First-principles data

When Cd<sub>3</sub>Te<sub>2</sub>Br<sub>2</sub> (P-4m2) is calculated with HSE06, the calculated least direct gap is 1.89 eV.
We ran HSE06 on Al<sub>8</sub>CO<sub>4</sub>N<sub>4</sub> (P1) and found that its calculated least direct gap is 4.94 eV.
When MgB<sub>2</sub>C<sub>2</sub> (R-3c) is calculated with HSE06, the calculated least direct gap is 1.40 eV.
When TlLuCl6 (R-3) is calculated with HSE06, the calculated least direct gap is 3.26 eV.
When ordered AlSb<sub>0.5</sub>As<sub>0.5</sub> (P-4m2) is calculated with HSE06, the calculated least direct gap is 1.33 eV.
When CaLaAlGeN<sub>4</sub> (P2<sub>1</sub>) is calculated with HSE06, the calculated least direct gap is 4.15 eV, the calculated band gap with spin-orbit coupling is 4.05 eV, the density is 5.15 g/cm³ and the energy above competing phases is 75 meV/atom.
We ran HSE06 on NaBiNiWO<sub>6</sub> (P2<sub>1</sub>) and found that its calculated least direct gap is 3.85 eV, its density is 8.04 g/cm³ and its energy above competing phases is 42 meV/atom.
We ran HSE06 on Th<sub>3</sub>ZrO<sub>8</sub> (thorium zirconium oxide) (Pm-3m) and found that its calculated least direct gap is 5.21 eV.
We ran HSE06 on CaGe<sub>2</sub>S<sub>2</sub> (P-3m1) and found that its calculated least direct gap is 0.29 eV and its calculated band gap with spin-orbit coupling is 0.21 eV.
When Mg<sub>2</sub>Sc<sub>2</sub>Sn<sub>2</sub>O<sub>9</sub> (magnesium scandium tin oxide) (P3c1) is calculated with HSE06, the calculated least direct gap is 5.22 eV, the density is 5.09 g/cm³ and the energy above competing phases is 29 meV/atom.
When Ag4AlTe2I3 (I-4m2) is calculated with HSE06, the calculated least direct gap is 1.68 eV.
We ran HSE06 on Gd<sub>20</sub>O<sub>23</sub>(O<sub>2</sub>)<sub>7</sub> (C2/m) and found that its calculated least direct gap is 4.71 eV.
We ran HSE06 on KCuHfSe<sub>3</sub> (potassium copper hafnium selenide) (Cmcm) and found that its calculated least direct gap is 1.18 eV, its calculated band gap with spin-orbit coupling is 1.12 eV, its density is 5.88 g/cm³ and its energy above competing phases is 9 meV/atom. When KCuHfSe3 (P21/m) is measured, the band gap is 1.3 eV (powder, diffuse reflectance).
When Li<sub>7</sub>MgSi<sub>8</sub>O<sub>7</sub>N<sub>9</sub> (P1) is calculated with HSE06, the calculated least direct gap is 5.68 eV.
When monoclinic TlGaSe<sub>2</sub> is calculated with r2SCAN+rVV10, the calculated least direct gap is 1.61 eV and the calculated band gap with spin-orbit coupling is 1.29 eV. As measured, it has a band gap of 1.93 eV.
When Sr<sub>5</sub>CdIr<sub>4</sub>O<sub>18</sub> (strontium cadmium iridium oxide) (C2) is calculated with HSE06, the calculated least direct gap is 2.24 eV.